Simulation summary

BEEF-vdW predicts that tetragonal Ag4 Nb1 (I4/m) (-3% (001) biaxial strain) has a volume of 17.8 Å3/atom.
LDA gives VSe (P63/mmc) (-0.8% biaxial strain in the (0001) plane) (remark: not the ground state) a mean density of states in a window of roughly ±0.2 eV centred on E_F of 1.209 states/eV per atom, an avg. Fermi velocity v_F of 2.200 10⁵ m/s, a spin polarization P close to the Fermi level of 40.10 %, a maximum local spin moment of 1.809 μB, a total energy per atom referenced to zero strain of 0.658 meV per atom and an average of the two in-plane principal stresses (tension taken as positive) of -0.496 GPa.
HSE06 predicts that cubic Au1 Bi1 Ca2 (Fm-3m) (-2.25% (001) biaxial strain) has a frequency of the lowest Γ-point optical mode (negative values denote imaginary frequencies) of 36.83 cm⁻¹.
HSE06 gives tetragonal C2 Cr1 Mo1 Nb1 V1 (P4mm) a bulk modulus B_0 of 289 GPa.
HSE06 predicts that CsInBr2 (R-3m) (+0.75% biaxial strain in the (0001) plane) has a theoretical electronic band gap of 3.41 eV.
rVV10 predicts that orthorhombic Nb1 Pt1 S8 Ta2 (Pmm2) (remark: without LO-TO splitting) has a highest phonon wavenumber at q = 0 (without LO–TO splitting) of 372 cm⁻¹.
r2SCAN predicts that rhombohedral In7 N3 Sb4 (R3) (external pressure of 2 GPa) has a volume change of -2.722 %.
r2SCAN gives rocksalt gallium nitride (Fm-3m) (+1.5% (110) biaxial strain) (remark: without LO-TO splitting) a highest phonon wavenumber at q = 0 (without LO–TO splitting) of 240 cm⁻¹. In the lab, unstrained GaN (F-43m) shows a highest zone-centre phonon of 552 cm⁻¹.
r2SCAN predicts that cubic Cr1 Mn2 Ni1 (Fm-3m) (+1.2% (001) biaxial strain) has a mean density of states in a window of roughly ±0.2 eV centred on E_F of 0.428 states/eV per atom, an avg. Fermi velocity v_F of 2.127 10⁵ m/s, a spin polarization P close to the Fermi level of 79.32 %, a maximum local spin moment of 3.902 μB, a total energy per atom referenced to zero strain of 1.564 meV per atom and an average of the two in-plane principal stresses (tension taken as positive) of -1.559 GPa.
PBEsol gives orthorhombic Ge2 Mo1 Si2 V3 (Pmm2) (using the Ti₃MoSi₂Ge₂ cell parameters) a mean density of states in a window of roughly ±0.2 eV centred on E_F of 0.880 states/eV per atom.
PBEsol gives trigonal Co2 Ge2 Ni1 (P3m1) a mean density of states in a window of roughly ±0.2 eV centred on E_F of 0.868 states/eV per atom, a G_H of 74.20 GPa, a Young's modulus (Voigt–Reuss–Hill average) of 197.2 GPa, an elastic stiffness coefficient c11 of 312.0 GPa, an elastic stiffness coefficient c12 of 178.6 GPa and an elastic stiffness coefficient c13 of 93.62 GPa.
PBEsol+DMFT predicts that SrNiAuZn (R3m) has a largest lasting magnetic moment of any d shell in the paramagnetic regime of 0.074 μB, a max. instantaneous d moment of 0.893 μB and a quasiparticle mass enhancement 1/Z of 1.201.
PBEsol gives trigonal Ba1 Sr2 Te3 (P-3m1) (remark: without LO-TO splitting) a highest phonon wavenumber at q = 0 (without LO–TO splitting) of 150 cm⁻¹.
HSE06 predicts that rhombohedral ordered Mg₀.₅Cd₀.₅Se (R3m) has a theoretical minimum direct band gap of 2.281 eV.
r2SCAN gives MgCdSc8Zr2 (I4/mmm) (+1.6% biaxial strain in the (110) plane, other dimensions held) (remark: without LO-TO splitting) a highest phonon wavenumber at q = 0 (without LO–TO splitting) of 254 cm⁻¹.
GAM gives monoclinic Bi3 S4 Sb1 Te2 (Cm) an average electron effective mass of 0.24 m0.
PET-OMat-S (machine-learned potential) gives B3 beryllium sulfide (-1.5% (111) biaxial strain) a direction-averaged lattice contribution to the thermal conductivity at 300 K of 190.6 W/(m·K), a lattice thermal conductivity κ_⊥ (normal to c) at 300 K of 190.8 W/(m·K), a c-axis phonon thermal conductivity κ_ph at T = 300 K of 190.3 W/(m·K) and an average κ_L at 300 K (isotopically pure) of 208.9 W/(m·K).
HISS gives Li2MgSnSe4 (P2/m) a theoretical electronic band gap of 0.92 eV. Measurements on Li2MgSnSe4 (orthorhombic diamond-like, Pmn21) find a band gap of 2.62 eV (powder, 300 K, UV-vis-NIR diffuse reflectance).
HSE06 predicts that rhombohedral cobalt (R-3m) has a theoretical electronic band gap of 0.00 eV. In experiments on Co (P63/mmc), the band gap is 0 eV (a metal, no gap).
GW (G0W0@PBEsol) gives orthorhombic Al3 As3 In1 P1 (Pmm2) a theoretical minimum direct band gap of 1.882 eV.
LDA predicts that orthorhombic S1 Se1 Te2 Zr2 (Imm2) has a frequency of the lowest Γ-point optical mode (negative values denote imaginary frequencies) of 54.34 cm⁻¹.
r2SCAN predicts that monoclinic Cl2 La2 O3 Pb2 S1 (Pm) has an average electron effective mass of 0.75 m0.
r2SCAN predicts that Ti3IrRhIn3 (P-6) (remark: doubtful: the average over energy may be far from the value at the Fermi level itself, and can even change the other way) has a mean density of states in a window of roughly ±0.2 eV centred on E_F of 0.390 states/eV per atom.
PBEsol gives orthorhombic Mn1 Rh1 (Pmma) (remark: not the ground state; doubtful) an E_f of -0.11 eV/atom.
r2SCAN+SOC predicts that tetragonal N3 Ti2 Zr1 (P4/mmm) has a mean density of states in a window of roughly ±0.4 eV centred on E_F of 0.397 states/eV per atom.
PBEsol gives pyrite iron disulfide (Pa-3) (external pressure of 10 GPa) (remark: without LO-TO splitting) a highest phonon wavenumber at q = 0 (without LO–TO splitting) of 476 cm⁻¹. In the lab, FeS2 (pyrite, cubic, Pa-3) at ambient pressure shows a highest zone-centre phonon of 430 cm⁻¹ (single crystal, 300 K, micro-Raman).
r2SCAN gives orthorhombic In4 S4 Se1 Te1 (Imm2) (remark: doubtful) a reciprocal of the direction-averaged inverse hole effective mass of 3.010 m0.
PET-OMAD-S (machine-learned potential) gives rocksalt rubidium chloride (Fm-3m) a G_H of 8.41 GPa, a Young's modulus (Voigt–Reuss–Hill average) of 21.54 GPa, an elastic stiffness coefficient c11 of 37.85 GPa, an elastic stiffness coefficient c12 of 5.57 GPa, an elastic stiffness coefficient c44 of 5.27 GPa and a VRH Poisson's ratio of 0.280. In the lab, it shows a shear modulus of 7.64 GPa (rock salt, 300 K, Hill average of single-crystal elastic constants, ultrasonic pulse), a Young's modulus of 19 GPa (polycrystal, 298 K), a C11 of 37.2 GPa (single crystal, ultrasonic), a C12 of 6.2 GPa (single crystal, 300 K), a C44 of 4.75 GPa (single crystal, 222 K) and a Poisson's ratio of 0.29 (cubic, polycrystal, 293 K).
PBEsol predicts that YScAu2Ge2 (P3m1) has an E_f of -0.85 eV/atom.
MACE-MPA-0 (machine-learned potential) predicts that orthorhombic I3 In2 Na1 (Immm) (-3% (010) biaxial strain) has a volume of 39.3 Å3/atom.
TM gives hexagonal copper(II) sulfide (P6₃mc) a theoretical electronic band gap of 0.00 eV.
r2SCAN+D3(BJ) predicts that rhombohedral ordered Ta₀.₇₅Nb₀.₂₅Se₂ (R-3m) has an a of 6.966 Å, a c-axis length of 19.24 Å, a ρ of 7.810 g/cm3 and an average nearest-neighbor distance of 2.590 Å.